## Li4OI2, isolated sheet, +2.25% biaxial strain in its plane
DFT-LDA results
theoretical bandgap energy: 4.26 eV

## ordered Rb0.5K0.5H (space group P4/mmm)
r2SCAN meta-GGA results
theoretical bandgap energy: 3.25 eV

## Sn2SSe3 (space group P3m1)
GW (G₀W₀@PBE) results
theoretical bandgap energy: 0.98 eV

## stannite Cu2CdSnSe4 (space group I-42m), -1.6% biaxial strain in the (001) plane
DFT (PBEsol) results
theoretical bandgap energy: 0.00 eV
experiment: unstrained Cu2CdSnSe4 (tetragonal, I-42m): band gap = 0.96 eV

## Y3Ti3Al2C2 (space group P4mm), +4.5% biaxial strain in the (100) plane
DFT-LDA results
theoretical bandgap energy: 0.00 eV

## Pb4SnS4Te (space group R3m), +4.5% uniaxial strain along [010]
HSE03 results
remark: doubtful: the gap is so narrow that the bands may be crossed or inverted
theoretical bandgap energy: 0.13 eV

## KLi2BN2 (space group I4/mmm)
GW (G₀W₀@PBE) results
theoretical bandgap energy: 5.33 eV

## rock salt MgS (space group Fm-3m)
B3LYP results
theoretical bandgap energy: 4.19 eV

## HfSiC2 (space group P3m1)
HSEsol results
theoretical bandgap energy: 1.20 eV

## ordered Ge0.25Si0.75O2 (space group P2/m)
PBE0@PBE results
theoretical bandgap energy: 6.67 eV

## ordered Hf0.5Zr0.5O2 (space group I4_1/a), +3% biaxial strain in the (001) plane
HSE06@PBE results
theoretical bandgap energy: 5.68 eV

## Ba2OsGaO6 (space group Fm-3m), on the lattice of Sr2OsGaO6
r2SCAN meta-GGA results
theoretical bandgap energy: 0.67 eV

## RbO4I (space group I41/a)
DFT (PBEsol) results
theoretical bandgap energy: 2.46 eV

## Ca2Sc2CAs2 (space group P-6m2), +3.6% uniaxial strain along [0001], other dimensions held
HSE06 hybrid DFT results
theoretical bandgap energy: 0.00 eV

## CrWN2 (space group Cm)
HSE03 results
theoretical bandgap energy: 0.00 eV

## GaNb2AsS4 (space group P-3m1)
DFT (PBE) results
theoretical bandgap energy: 0.00 eV

## Ti3Ir3GeSi2 (space group P-62m), at 12 GPa
PW91 results
theoretical bandgap energy: 0.00 eV

## epsilon-FeSi (space group P2_13), -2% biaxial strain in the (111) plane
DFT (PBEsol) results
remark: doubtful: the gap is so narrow that the bands may be crossed or inverted
theoretical bandgap energy: 0.07 eV
experiment: unstrained FeSi (cubic, P213): band gap = 0.06 eV (single crystal, electrical resistivity)

## Sn3Se4S2, sheet, +2% uniaxial strain in its plane, at right angles to a shortest lattice vector, other dimensions held
HSE06@PBE results
theoretical bandgap energy: 1.69 eV

## In2GaSb3 (space group Imm2)
PBE+rVV10L results
theoretical bandgap energy: 0.00 eV

## AlTaO4 (space group Cmmm)
PBE0@PBE results
theoretical bandgap energy: 4.49 eV

## AuAgIn (space group R3m)
DFT (PBEsol) results
theoretical bandgap energy: 0.00 eV

## rock salt NaCl (space group Fm-3m)
rSCAN results
theoretical bandgap energy: 5.89 eV
experiment: band gap = 8.5 eV (NaCl structure, approximate value)

## wurtzite ZnO (space group P6_3mc), -1.5% biaxial strain in the (0001) plane
GW (G₀W₀@PBE) results
theoretical bandgap energy: 2.02 eV
experiment: unstrained ZnO (P63mc): band gap = 3.44 eV